First-principles data

GeSSe, 2D form by HSE03 -> computed E_gap 0.59 eV
cerium hafnium oxide (Ce₂HfO₆) [P-3m1, No. 164] by DFT-r2SCAN -> computed E_gap 1.95 eV
iridium selenide (IrSe₂) [P-3m1, No. 164], ε_biax = +1.2% in the (0001) plane by rev-vdW-DF2 -> computed E_gap 0.00 eV; vs experiment: IrSe2 (orthorhombic, Pnma): optical gap = 1.0 eV (polycrystal, p-type, approximate value)
ordered InAs₀.₅Sb₀.₅ [P4mm, No. 99], input structure in space group P4mm by DFT-PBE -> computed E_gap 0.00 eV; vs experiment: InAs0.5Sb0.5 (alloy, zinc blende, F-43m): band gap = 0.11 eV (film, 5 K, magneto-infrared transmission)
ScIn2GaO6 [R3], +2% biaxial strain in the (0001) plane by DFT (LDA) -> computed E_gap 1.84 eV
MgZn4S5 [R3m], at 4 GPa by DFT (LDA) -> computed E_gap 2.39 eV
ordered Hf₀.₅Zr₀.₅O₂ [P2₁/m, No. 11], ε_biax = -1% in the (010) plane by HSE06@PBE -> computed E_gap 6.20 eV
ordered PtGe₀.₅Si₀.₅ [Pmn2₁, No. 31], pressurized to 5 GPa by DFT-PBEsol -> computed E_gap 0.00 eV
willemite-II Si₃N₄ [I-43d, No. 220], +3.38% [001]/[110] shear strain by HSE06@PBE -> computed E_gap 5.30 eV; vs experiment: unstrained Si3N4 (cubic spinel, Fd-3m): band gap = 4.8 eV (powder, soft X-ray absorption and emission spectroscopy)
orthorhombic SnF₂ by DFT-PBE -> computed E_gap 3.23 eV
scandium ruthenium bismuth oxide (Sc₂RuBiO₆) [R3, No. 146], ε_biax = -0.75% in the (0001) plane by DFT-PBE -> computed E_gap 0.00 eV
FeWSn2 [P21], +2.4% biaxial strain in the (010) plane by DFT-PBEsol -> computed E_gap 0.00 eV